Computed values

GeSi in I4/mmm by GGA-PBEsol → mean atomic volume 17.4 A^3/atom
La₄SnSe₃ in I4/mmm, no. 139, uniaxial [100] strain of +0.8% by MACE-MPA-0 (machine-learned potential) → mean atomic volume 30.4 A^3/atom
Pt₃Zn₅ in Cmmm, no. 65 by r²SCAN+SOC → mean atomic volume 14.1 A^3/atom
ZrSn₂Se₆ in C2/m, no. 12 by r²SCAN+D3(BJ) → mean atomic volume 26.3 A^3/atom
MnCo2Pd in P4mm, at 6 GPa by GGA-PBEsol → mean atomic volume 11.9 A^3/atom
NaScH4 in Cmcm by r²SCAN → mean atomic volume 11.8 A^3/atom
ordered In₀.₇₅Al₀.₂₅Sb in Pm, no. 6 by MACE-MPA-0 (machine-learned potential) → mean atomic volume 34.4 A^3/atom
Gd2Si2O7 in C2/m, -0.75% biaxial strain in the (100) plane by rigid-ion Morse (force field) → mean atomic volume 13.5 A^3/atom; vs measured: unstrained Gd2Si2O7 (P-1): volume = 12.29 Å³/atom (diffraction)
Ir₃Cu in P4/mmm, no. 123 by GGA-PBEsol → mean atomic volume 13.5 A^3/atom
TaZrB4 in P6/mmm by r²SCAN → mean atomic volume 9.7 A^3/atom
Ni₅Al in Cmmm, no. 65 by HSE12s (remark: doubtful: the cell isn't fully relaxed) → mean atomic volume 12.6 A^3/atom
LiCa2PSe in P4/mmm, -3% biaxial strain in the (001) plane by r²SCAN → mean atomic volume 24.7 A^3/atom
Ba₂PdCu in R3m, no. 160 by r²SCAN → mean atomic volume 37.1 A^3/atom
Ga5AlAs4Sb2 in Pmm2 by GGA-PBEsol → mean atomic volume 24.6 A^3/atom
Sr₃Ca₃GeS₈ in R-3m, no. 166 by r²SCAN → mean atomic volume 25.9 A^3/atom
MoTaS2Se2 in P-6m2 by HSE06+D3(BJ) → mean atomic volume 18.5 A^3/atom
BaZnTe2O7 in Ama2, -2% biaxial strain in the (001) plane by r²SCAN+D3(BJ)+SOC → mean atomic volume 13.6 A^3/atom; vs measured: unstrained BaZnTe2O7 (Ama2): volume = 14.12 Å³/atom (296 K, diffraction)
HfZrSnS₆ in Cm, no. 8, ε_biax = +2% in the (001) plane by rVV10 → mean atomic volume 24.0 A^3/atom
Nb₅V₃Au₄ in P1, no. 1 by GGA-PBEsol → mean atomic volume 16.3 A^3/atom
CsRbCaClI₃ in Imm2, no. 44 by r²SCAN → mean atomic volume 45.2 A^3/atom
ordered Sr₀.₇₅Ca₀.₂₅Se in Cmmm, no. 65 by GGA-PBEsol → mean atomic volume 28.6 A^3/atom
Ba2Mg2P2O in I4/mmm by AM05 → mean atomic volume 22.0 A^3/atom
Cd4Zn3S5Te2 in R3m by r²SCAN+D3(BJ) → mean atomic volume 24.9 A^3/atom
K₄PtP₂S₈ in P-1, no. 2 by MACE-MPA-0+D3(BJ) (machine-learned potential) → mean atomic volume 25.4 A^3/atom
ordered CuAlSe₀.₅S₁.₅ in C2, no. 5, uniaxial [010] strain of +1% by HSE → mean atomic volume 19.5 A^3/atom
Sn₅GeS₂Se₂Te₂ in Cm, no. 8 by HSE → mean atomic volume 28.1 A^3/atom
Al2TaC3 in P-3m1, -1% biaxial strain in the (10-10) plane by r²SCAN → mean atomic volume 10.1 A^3/atom
Na₂LaSbTe₄ in P2/m, no. 10 by GGA-PBEsol → mean atomic volume 32.3 A^3/atom
B4 MgSe, ε_biax = -1% in the (0001) plane by r²SCAN → mean atomic volume 26.0 A^3/atom
Cd₂ThS₄ in Cmmm, no. 65 by r²SCAN+D3(BJ)-ATM → mean atomic volume 24.0 A^3/atom
Ta₂O₅ in Cmmm, no. 65, ε_biax = +2.4% in the (010) plane by r²SCAN+D3(BJ)-ATM → mean atomic volume 14.2 A^3/atom; vs measured: unstrained Ta2O5 (Pmmm): volume = 12.73 Å³/atom (diffraction)
Rb₃NbSe₃Te in R3m, no. 160 by HSE → mean atomic volume 38.5 A^3/atom